Computed values

We ran DFT-r2SCAN on Ti2W3Ni intermetallic in C2 (at 8 GPa) and found that its lattice constant a is 5.178 Å, its lattice constant b is 7.918 Å, its lattice constant c is 4.985 Å, its density is 13.15 g/cm³ and its mean distance to the nearest neighbour is 2.587 Å.
When BaLaO (barium lanthanum oxide) in P4/nmm is calculated with DFT-r2SCAN, the lattice constant a is 4.200 Å, the lattice constant c is 13.66 Å, the density is 4.028 g/cm³ and the mean distance to the nearest neighbour is 2.991 Å.
We ran DFT-r2SCAN on NaAu3TiTe4 in P-43m and found that its lattice constant a is 6.480 Å, its density is 7.154 g/cm³ and its mean distance to the nearest neighbour is 2.719 Å.
When MoP in P-6m2 (+1% biaxial strain in the (11-20) plane) is calculated with DFT-r2SCAN, the lattice constant a is 3.254 Å, the lattice constant c is 3.213 Å, the density is 7.218 g/cm³, the mean distance to the nearest neighbour is 2.463 Å, the shortest distance from P to its first shell of neighbours is 2.463 Å and the longest distance from P to its first shell of neighbours is 2.472 Å. As measured, unstrained MoP (P-6m2) has a = 3.223, c = 3.191 Å (diffraction). As measured, unstrained MoP (hexagonal, P-6m2) has a density of 7.34 g/cm³ (298 K).
When ordered InTe0.5Se0.5 in Fmmm (-2.25% biaxial strain in the (010) plane) is calculated with DFT-r2SCAN, the lattice constant a is 6.890 Å, the lattice constant b is 11.61 Å, the lattice constant c is 12.10 Å, the density is 5.985 g/cm³, the mean distance to the nearest neighbour is 2.873 Å and the shortest distance from Se to its first shell of neighbours is 2.618 Å.
We ran DFT-r2SCAN on Pd6Pt in C2/m and found that its lattice constant a is 8.740 Å, its lattice constant b is 3.918 Å, its lattice constant c is 6.177 Å, its density is 13.22 g/cm³, its mean distance to the nearest neighbour is 2.756 Å and its β of the conventional cell is 98.20 °.
We ran DFT-r2SCAN on ordered Sn0.6Si0.1Ge0.3 in Imm2 (at 0.5 GPa) and found that its lattice constant a is 4.342 Å, its lattice constant b is 4.369 Å, its lattice constant c is 31.05 Å, its density is 5.403 g/cm³, its mean distance to the nearest neighbour is 2.627 Å and its shortest distance from Si to its first shell of neighbours is 2.516 Å.
We ran DFT-r2SCAN on HfCr6P4 in P-6m2 and found that its lattice constant a is 7.025 Å, its lattice constant c is 3.160 Å, its density is 7.555 g/cm³ and its mean distance to the nearest neighbour is 2.345 Å.
We ran DFT-PBEsol on CsTaF6 (cesium tantalum fluoride) in R-3 and found that its lattice constant a is 6.499 Å, its density is 3.363 g/cm³ and its mean distance to the nearest neighbour is 2.048 Å.
We ran DFT-PBEsol on Ca2MgTe3 (calcium magnesium telluride) in Immm and found that its lattice constant a is 4.350 Å, its lattice constant b is 6.218 Å, its lattice constant c is 13.08 Å, its density is 4.574 g/cm³ and its mean distance to the nearest neighbour is 3.038 Å.
We ran DFT-r2SCAN on InGa5P2Sb4 in P3m1 (at 4 GPa) and found that its lattice constant a is 4.122 Å, its lattice constant c is 20.63 Å, its density is 5.539 g/cm³, its mean distance to the nearest neighbour is 2.493 Å, its shortest distance from In to its first shell of neighbours is 2.689 Å and its longest distance from In to its first shell of neighbours is 2.744 Å.
We ran DFT-r2SCAN on Al3B4P5As2 in Imm2 (-0.75% biaxial strain in the (010) plane) and found that its lattice constant a is 3.464 Å, its lattice constant b is 3.514 Å, its lattice constant c is 35.80 Å, its density is 3.268 g/cm³, its mean distance to the nearest neighbour is 2.139 Å and its shortest distance from Al to its first shell of neighbours is 2.283 Å.
We ran DFT-PBEsol on Mg2Cd2S3Se in Cmm2 and found that its lattice constant a is 8.232 Å, its lattice constant b is 8.250 Å, its lattice constant c is 5.760 Å, its density is 3.808 g/cm³ and its mean distance to the nearest neighbour is 2.485 Å.
We ran DFT-PBEsol on Fe2Sb3 (iron antimonide) in R-3c (+0.75% biaxial strain in the (0001) plane) and found that its lattice constant a is 6.408 Å, its lattice constant c is 15.91 Å, its density is 8.400 g/cm³, its mean distance to the nearest neighbour is 2.505 Å, its shortest distance from Fe to its first shell of neighbours is 2.505 Å and its strain normal to the (0001) plane is -0.857 %.
When Ta4Re intermetallic in I4/m is calculated with DFT-r2SCAN, the lattice constant a is 7.360 Å, the lattice constant c is 3.194 Å, the density is 17.47 g/cm³ and the mean distance to the nearest neighbour is 2.763 Å.
When SiTe2 in I4/mcm is calculated with DFT-r2SCAN, the lattice constant a is 6.626 Å, the lattice constant c is 7.319 Å, the density is 5.856 g/cm³, the mean distance to the nearest neighbour is 2.930 Å, the shortest distance from Si to its first shell of neighbours is 3.112 Å and the longest distance from Si to its first shell of neighbours is 3.112 Å. Measurements on SiTe2 (phase not stated) find a density of 4.39 g/cm³.